At the r2SCAN meta-GGA level, a sheet of GeBi2S4 (R-3m) (1 layer) shows a computed lowest direct bandgap of 1.408 eV.
When bulk OsP4 (h, triclinic, P-1) is measured, the band gap is 0.6 eV (powder, 450 to 500 K, thermal gap, twice the resistivity activation energy, resistivity vs temperature). According to HISS, the (001) surface of β-OsP4 (P-1) (18.7 Å film) has a computed lowest direct bandgap of 1.575 eV.
According to HSE06 hybrid DFT, the (010) surface of In5PAsSb3 (Imm2) (8.9 Å film) has a computed lowest direct bandgap of 1.141 eV.
At the DFT (PBEsol) level, the (010) facet of CaYO2Cl (C2/m) (5.9 Å film) shows a computed lowest direct bandgap of 3.462 eV.
According to HSE06 hybrid DFT, the (010) facet of Fr2Tl3I5 (C2/m) (5.1 Å film) has a computed lowest direct bandgap of 3.953 eV.
At the HISS level, the (010) surface of MgCdZnTe3 (Imm2) (4.5 Å film) shows a computed lowest direct bandgap of 3.290 eV.
At the optB86b-vdW level, a 2D form of Sb2Te5 (C2/m) (3 layers) shows a computed lowest direct bandgap of 0.522 eV.
When ZnMoO4 (P2/c) is measured, the optical gap is 3.17 eV (at an unstated temperature, by optical absorption, on a powder of microcrystals). At the TASK level, beta-zinc molybdate shows a computed lowest direct bandgap of 3.110 eV.
At the r2SCAN+SOC level, the (100) facet of Sr2Sb2Te (I4/mmm) (4.3 Å film) shows a computed lowest direct bandgap of 0.677 eV.
At the HISS level, the (001) facet of UPb2TeO8 (P2_1/c) (4.0 Å film) shows a computed lowest direct bandgap of 4.533 eV.
According to BEEF-vdW, the (010) surface of Hg2Zn3S4Se (Cm) (5.9 Å film) has a computed lowest direct bandgap of 1.606 eV.
At the vdW-DF-C09 level, Hf2CN4 (P-3m1) shows a computed lowest direct bandgap of 2.692 eV.
According to DFT-LDA, the (11-20) facet of KZnP (P-6m2) (8.1 Å film) has a computed lowest direct bandgap of 1.262 eV.
At the HSE06 hybrid DFT level, the (11-20) facet of LiTl2GaF6 (P-3m1) (8.8 Å film) shows a computed lowest direct bandgap of 6.082 eV.
At the HSE06+D3 level, a sheet of Sn2SSe3 (Cm) (2 layers) shows a computed lowest direct bandgap of 1.688 eV.
At the HSE06 hybrid DFT level, the (110) surface of CsRbTe3 (Cmc21) (6.8 Å film) shows a computed lowest direct bandgap of 1.941 eV.
According to HSE06 hybrid DFT, the (100) facet of ordered Mg0.4Cd0.2Zn0.4Te (I-4m2) (4.4 Å film) has a computed lowest direct bandgap of 3.016 eV.
At the r2SCAN meta-GGA level, the (001) facet of Cu2ZrSSeTe (C2/m) (7.0 Å film) shows a computed lowest direct bandgap of 0.373 eV.
At the mBEEF level, the (11-20) surface of MgCdSSe (P3m1) (4.2 Å film) shows a computed lowest direct bandgap of 3.285 eV.
In experiments on bulk LiZnAs (F-43m), the band gap is 1.5 eV (direct). At the HSE06 hybrid DFT level, the (110) facet of half-Heusler lithium zinc arsenide (F-43m) (4.2 Å film) shows a computed lowest direct bandgap of 2.083 eV.
At the HSE06 hybrid DFT level, the (11-20) facet of potassium azide (KN3) (R-3m) (10.3 Å film) shows a computed lowest direct bandgap of 4.787 eV.
According to DFT (PBEsol), the (0001) surface of RbMo3Se3 (P63/m) (8.9 Å film) has a computed lowest direct bandgap of 0.259 eV.
At the HSE06 hybrid DFT level, the (11-20) surface of BiInO3 (R3c) (8.8 Å film) shows a computed lowest direct bandgap of 3.708 eV.
At the HSE06 hybrid DFT level, the (11-20) facet of ordered Sn0.5Ge1.5C (P3m1) (3.6 Å film) shows a computed lowest direct bandgap of 0.682 eV.